Computed values

Compound; Symmetry; Case; Method; Result; observed
B2 CoGa; Pm-3m, no. 221; -3.6% axial strain in the [110] direction; AM05; volume per atom 11 Å3/atom; unstrained CoGa (Pm-3m): volume = 11.92 Å³/atom (diffraction)
Ru2PtCoSi4; Pm; -; PBE; "density 8.734 g/cc; mean nearest-neighbour distance 2.380 Å; a 5.593 Å; lattice constant b 3.056 Å; cell parameter along the c axis 6.323 Å; conventional unit-cell parameter β 90.34 deg"; -
V2Nb4C3; P-3m1, no. 164; -; PBE; "density 7.158 g/cc; mean nearest-neighbour distance 2.132 Å; a 3.070 Å; cell parameter along the c axis 14.48 Å; ⟨dNN⟩ (V site, 3-fold coordination) 2.067 Å"; -
lithium bismuthate; R-3c, no. 167; -; PBEsol; "elastic constant C33 165.8 GPa; elastic constant C44 78.86 GPa"; -